Crystal & Symmetry & Case & observed & Method & Remark & Result \\
\hline
Si$_2$SeS$_3$ & C2 & - & - & PET-OMAD-S+D3(BJ) (machine-learned potential) & - & mean lattice thermal conductivity at 300 K 6.761 W/(m K); mean lattice thermal conductivity at 300 K with a single isotope of each element 6.921 W/(m K) \\
Mg$_2$HgZnS$_4$ & P$\bar{4}$m2 & - & - & GGA-PBEsol & doubtful: two programs disagree under PBEsol & mean lattice thermal conductivity at 300 K 3.141 W/(m K); lattice thermal conductivity across the c axis at 300 K 4.169 W/(m K); lattice thermal conductivity along the c axis at 300 K 1.084 W/(m K); mean lattice thermal conductivity at 300 K with a single isotope of each element 3.231 W/(m K) \\
wurtzite CdSe & P63mc & - & thermal conductivity 9 W/(m K) (295 K), thermal conductivity 6.2 W/(m K) (hexagonal, point group 6mm, single crystal, in the basal plane, 293 K), thermal conductivity 6.9 W/(m K) (hexagonal, single crystal, along c) & PET-MAD-S 1.6+D3(BJ) (machine-learned potential) & - & mean lattice thermal conductivity at 300 K 6.812 W/(m K); lattice thermal conductivity across the c axis at 300 K 6.573 W/(m K); lattice thermal conductivity along the c axis at 300 K 7.290 W/(m K); mean lattice thermal conductivity at 300 K with a single isotope of each element 6.986 W/(m K) \\
MgZnO$_2$ & P$\bar{3}$m1 & -0.5% uniaxial strain parallel to [0001] & - & PET-OMat-S (machine-learned potential) & - & mean lattice thermal conductivity at 300 K 5.395 W/(m K); lattice thermal conductivity across the c axis at 300 K 5.991 W/(m K); lattice thermal conductivity along the c axis at 300 K 4.204 W/(m K); mean lattice thermal conductivity at 300 K with a single isotope of each element 5.481 W/(m K) \\
Sc$_2$InN$_3$ & Immm & under biaxial strain of -0.8% in the (010) plane & - & PET-MAD-S 1.6 (machine-learned potential) & - & mean lattice thermal conductivity at 300 K 16.79 W/(m K); mean lattice thermal conductivity at 300 K with a single isotope of each element 16.81 W/(m K) \\
ZnHgSe$_2$ & P$\bar{4}$m2 & - & - & r²SCAN & - & mean lattice thermal conductivity at 300 K 1.840 W/(m K); lattice thermal conductivity across the c axis at 300 K 2.096 W/(m K); lattice thermal conductivity along the c axis at 300 K 1.327 W/(m K); mean lattice thermal conductivity at 300 K with a single isotope of each element 1.856 W/(m K) \\
marcasite FeS$_2$ & Pnnm & - & FeS2 (pyrite, Pa-3): thermal conductivity 37.9 W/(m K) (273 K) & PET-OMat-S (machine-learned potential) & - & mean lattice thermal conductivity at 300 K 59.68 W/(m K); mean lattice thermal conductivity at 300 K with a single isotope of each element 64.74 W/(m K) \\
Zn$_2$SSe & P3m1 & under 4 GPa & - & r²SCAN & - & mean lattice thermal conductivity at 300 K 19.37 W/(m K); lattice thermal conductivity across the c axis at 300 K 19.91 W/(m K); lattice thermal conductivity along the c axis at 300 K 18.29 W/(m K); mean lattice thermal conductivity at 300 K with a single isotope of each element 20.45 W/(m K) \\
Sc$_2$Ti$_2$O$_7$ & C2/m & - & - & PET-MAD-S 1.6 (machine-learned potential) & - & mean lattice thermal conductivity at 300 K 6.320 W/(m K); mean lattice thermal conductivity at 300 K with a single isotope of each element 6.329 W/(m K) \\
YZnPO & P4/nmm & - & - & PET-OMAD-S (machine-learned potential) & - & mean lattice thermal conductivity at 300 K 6.498 W/(m K); lattice thermal conductivity across the c axis at 300 K 8.330 W/(m K); lattice thermal conductivity along the c axis at 300 K 2.834 W/(m K); mean lattice thermal conductivity at 300 K with a single isotope of each element 6.573 W/(m K) \\
4H-ZnS & P63mc & at 2.5 GPa & ZnS (F-43m) at ambient pressure: thermal conductivity 27 W/(m K) (300 K); ZnS (phase not stated) at ambient pressure: thermal conductivity 27 W/(m K) (polycrystal, CVD, multispectral grade); ZnS (wurtzite, P63mc) at ambient pressure: thermal conductivity 27 W/(m K) (in the basal plane) & PET-OMat-S (machine-learned potential) & - & mean lattice thermal conductivity at 300 K 32.52 W/(m K); lattice thermal conductivity across the c axis at 300 K 33.72 W/(m K); lattice thermal conductivity along the c axis at 300 K 30.12 W/(m K); mean lattice thermal conductivity at 300 K with a single isotope of each element 36.58 W/(m K) \\
smithsonite (ZnCO$_3$) & - & under 1.5 GPa & ZnCO3 (R-3c): thermal conductivity 3.31 W/(m K) (polycrystal, 99% dense, 308 K, measured on a machined disk), thermal conductivity 3.47 W/(m K) (polycrystal, 308 K, Birch-type apparatus on machined disks); ZnCO3 (R-3c) at ambient pressure: thermal conductivity 3.43 W/(m K) (polycrystal, 97% dense, 308 K, steady state) & PET-MAD-S 1.6 (machine-learned potential) & - & mean lattice thermal conductivity at 300 K 5.580 W/(m K); lattice thermal conductivity across the c axis at 300 K 5.371 W/(m K); lattice thermal conductivity along the c axis at 300 K 5.997 W/(m K); mean lattice thermal conductivity at 300 K with a single isotope of each element 5.669 W/(m K) \\
Mg$_2$SeS & P$\bar{4}$m2 & superlattice period 4 + 4 & - & PET-OMat-S (machine-learned potential) & - & mean lattice thermal conductivity at 300 K 10.98 W/(m K); lattice thermal conductivity across the c axis at 300 K 12.95 W/(m K); lattice thermal conductivity along the c axis at 300 K 7.050 W/(m K); mean lattice thermal conductivity at 300 K with a single isotope of each element 11.54 W/(m K) \\
InGaAl2Sb4 & P-4m2 & at 2 GPa & - & r²SCAN & - & mean lattice thermal conductivity at 300 K 19.00 W/(m K); lattice thermal conductivity across the c axis at 300 K 20.76 W/(m K); lattice thermal conductivity along the c axis at 300 K 15.47 W/(m K); mean lattice thermal conductivity at 300 K with a single isotope of each element 19.20 W/(m K) \\
Mg$_4$ZnO$_5$ & Immm & - & - & r²SCAN & - & mean lattice thermal conductivity at 300 K 20.47 W/(m K); mean lattice thermal conductivity at 300 K with a single isotope of each element 21.29 W/(m K) \\
CdZn$_3$O$_4$ & R$\bar{3}$m & - & - & r²SCAN & - & mean lattice thermal conductivity at 300 K 5.157 W/(m K); lattice thermal conductivity across the c axis at 300 K 5.300 W/(m K); lattice thermal conductivity along the c axis at 300 K 4.872 W/(m K); mean lattice thermal conductivity at 300 K with a single isotope of each element 5.206 W/(m K) \\
Cd$_2$HgZnTe$_4$ & P$\bar{4}$m2 & - & - & GGA-PBEsol & doubtful: two programs disagree under PBEsol & mean lattice thermal conductivity at 300 K 1.980 W/(m K); lattice thermal conductivity along the c axis at 300 K 1.558 W/(m K); mean lattice thermal conductivity at 300 K with a single isotope of each element 1.999 W/(m K) \\
zinc-blende MgSe & F-43m & - & - & PET-MAD-S 1.6 (machine-learned potential) & - & mean lattice thermal conductivity at 300 K 26.55 W/(m K); mean lattice thermal conductivity at 300 K with a single isotope of each element 29.74 W/(m K) \\
Sc$_2$InYN$_4$ & Cmmm & - & - & GGA-PBEsol & doubtful & mean lattice thermal conductivity at 300 K 7.212 W/(m K); mean lattice thermal conductivity at 300 K with a single isotope of each element 7.214 W/(m K) \\
AlB$_4$N$_5$ & I$\bar{4}$m2 & under 10 GPa & - & PET-MAD-S 1.6 (machine-learned potential) & - & mean lattice thermal conductivity at 300 K 333.4 W/(m K); lattice thermal conductivity across the c axis at 300 K 412.5 W/(m K); mean lattice thermal conductivity at 300 K with a single isotope of each element 397.3 W/(m K) \\
Al$_3$PSb$_2$ & I$\bar{4}$m2 & - & - & PET-OMAD-S+D3(BJ) (machine-learned potential) & - & mean lattice thermal conductivity at 300 K 21.15 W/(m K); lattice thermal conductivity across the c axis at 300 K 23.73 W/(m K); mean lattice thermal conductivity at 300 K with a single isotope of each element 21.40 W/(m K) \\
SiSeS & I212121 & - & - & r²SCAN & - & mean lattice thermal conductivity at 300 K 8.089 W/(m K); mean lattice thermal conductivity at 300 K with a single isotope of each element 8.401 W/(m K) \\
Y$_2$Te$_3$ & R$\bar{3}$c & - & - & PET-MAD-S 1.6 (machine-learned potential) & - & mean lattice thermal conductivity at 300 K 2.631 W/(m K); lattice thermal conductivity across the c axis at 300 K 2.207 W/(m K); lattice thermal conductivity along the c axis at 300 K 3.477 W/(m K); mean lattice thermal conductivity at 300 K with a single isotope of each element 2.652 W/(m K) \\
Ge$_3$P$_4$ & P$\bar{4}$3m & - & - & PET-OMat-S (machine-learned potential) & - & mean lattice thermal conductivity at 300 K 19.42 W/(m K); mean lattice thermal conductivity at 300 K with a single isotope of each element 21.89 W/(m K) \\
LiO & P-62m & +1% uniaxial strain along [1-100] & - & r²SCAN & - & mean lattice thermal conductivity at 300 K 8.000 W/(m K); lattice thermal conductivity across the c axis at 300 K 6.967 W/(m K); lattice thermal conductivity along the c axis at 300 K 10.06 W/(m K); mean lattice thermal conductivity at 300 K with a single isotope of each element 8.038 W/(m K) \\
Ge$_2$STe & Cm & under biaxial strain of +1% in the (001) plane & - & PET-MAD-S 1.6 (machine-learned potential) & doubtful: it relaxed to a cell whose proportions differ from the given one's by over 8% & mean lattice thermal conductivity at 300 K 1.522 W/(m K); mean lattice thermal conductivity at 300 K with a single isotope of each element 1.534 W/(m K) \\
CuRhO$_2$ & P6$_3$/mmc & - & - & PET-MAD-S 1.6 (machine-learned potential) & - & mean lattice thermal conductivity at 300 K 46.42 W/(m K); lattice thermal conductivity across the c axis at 300 K 50.05 W/(m K); lattice thermal conductivity along the c axis at 300 K 39.15 W/(m K); mean lattice thermal conductivity at 300 K with a single isotope of each element 47.11 W/(m K) \\
MoN$_2$ & P6$_3$/mmc & +1.2% uniaxial strain parallel to [11$\bar{2}$0] & - & PET-OMAD-S (machine-learned potential) & - & mean lattice thermal conductivity at 300 K 94.83 W/(m K); lattice thermal conductivity across the c axis at 300 K 87.77 W/(m K); lattice thermal conductivity along the c axis at 300 K 109.0 W/(m K); mean lattice thermal conductivity at 300 K with a single isotope of each element 129.3 W/(m K) \\
Ca$_3$NSb & Pm$\bar{3}$m & under 1.5 GPa & - & PET-OMAD-S+D3(BJ) (machine-learned potential) & - & mean lattice thermal conductivity at 300 K 7.642 W/(m K); mean lattice thermal conductivity at 300 K with a single isotope of each element 7.805 W/(m K) \\
CaZn$_2$P$_2$ & P$\bar{3}$m1 & under biaxial strain of +1.5% in the (0001) plane & unstrained CaZn2P2 (P-3m1): thermal conductivity 3.3 W/(m K) (295 K, experimental lattice thermal conductivity) & PET-OMat-S (machine-learned potential) & - & mean lattice thermal conductivity at 300 K 4.478 W/(m K); lattice thermal conductivity across the c axis at 300 K 4.857 W/(m K); lattice thermal conductivity along the c axis at 300 K 3.719 W/(m K); mean lattice thermal conductivity at 300 K with a single isotope of each element 4.589 W/(m K) \\
Li$_2$CaO$_2$ & P$\bar{3}$m1 & - & - & PET-OMat-S+D3(BJ) (machine-learned potential) & - & mean lattice thermal conductivity at 300 K 11.13 W/(m K); lattice thermal conductivity across the c axis at 300 K 11.82 W/(m K); lattice thermal conductivity along the c axis at 300 K 9.754 W/(m K); mean lattice thermal conductivity at 300 K with a single isotope of each element 11.31 W/(m K) \\
TiO$_2$ & Pmmn & - & TiO2 (rutile, P42/mnm): thermal conductivity 8.9 W/(m K) (298 K, average of literature measurements, mostly 20-35 C) & r²SCAN & doubtful & mean lattice thermal conductivity at 300 K 14.92 W/(m K); mean lattice thermal conductivity at 300 K with a single isotope of each element 15.01 W/(m K) \\